DFT results

vdW-DF-cx gives NbHf<sub>3</sub>C<sub>2</sub>N<sub>2</sub> in P-6m2 a volume per atom of 12 Å^3/atom.
In experiments on unstrained Fe3Ge (P63/mmc), the volume is 12.21 Å³/atom (diffraction). MACE-MPA-0 (machine-learned potential) gives Fe<sub>3</sub>Ge in Fm-3m (under uniaxial strain of -1.2% in the [111] direction) a volume per atom of 12 Å^3/atom.
HSE03 predicts that Au<sub>2</sub>Ni<sub>4</sub>MnMgN<sub>2</sub> in I4/mmm (biaxial ε<sub>∥</sub> = -1%, (100) plane) (remark: not the ground state; doubtful) has a volume per atom of 12 Å^3/atom.
When unstrained GaNaO2 (Pna21) is measured, the volume is 13.12 Å³/atom (diffraction). PBEsol predicts that GaNaO<sub>2</sub> in R-3m (biaxial ε<sub>∥</sub> = +2%, (0001) plane) has a volume per atom of 11 Å^3/atom.
r²SCAN predicts that ZnNiCoTi in F222 has a volume per atom of 12 Å^3/atom.
PET-OMat-S (machine-learned potential) gives Bi<sub>2</sub>ZnSr<sub>2</sub> in Cmc2<sub>1</sub> a volume per atom of 35 Å^3/atom.
PBEsol predicts that Co<sub>5</sub>AlTa<sub>2</sub> in C222 (under uniaxial strain of +2.4% in the [100] direction) has a volume per atom of 12 Å^3/atom.
Measurements on unstrained HgS (F-43m) find a volume of 25.05 Å³/atom (diffraction). optPBE-vdW predicts that metacinnabar (HgS) (biaxial ε<sub>∥</sub> = +3%, (001) plane) has a volume per atom of 28 Å^3/atom.
r2SCAN+SOC predicts that Ir<sub>2</sub>CoScB<sub>2</sub> in Cccm (biaxial ε<sub>∥</sub> = -1%, (010) plane) has a volume per atom of 12 Å^3/atom.
PET-OMat-S (machine-learned potential) gives Bi<sub>3</sub>In<sub>8</sub>P<sub>5</sub> in I-4m2 a volume per atom of 31 Å^3/atom.
SCAN+rVV10 gives RbPS<sub>3</sub> in Immm a volume per atom of 27 Å^3/atom.
r²SCAN predicts that Zn<sub>2</sub>AuY<sub>3</sub> in P-3m1 has a volume per atom of 23 Å^3/atom.
PBEsol gives AlB<sub>3</sub>Sb<sub>4</sub> in R3m a volume per atom of 20 Å^3/atom.
r²SCAN gives Mo<sub>2</sub>VNb in Fm-3m a volume per atom of 15 Å^3/atom.
r²SCAN gives Rh<sub>3</sub>HfTi<sub>2</sub> in P4/mmm a volume per atom of 16 Å^3/atom.
As measured, unstrained PbTe (Fm-3m) has a volume of 33.90 Å³/atom (diffraction). rev-vdW-DF2 gives PbTe in P6<sub>3</sub>/mmc (biaxial ε<sub>∥</sub> = -2.4%, (11-20) plane) a volume per atom of 36 Å^3/atom.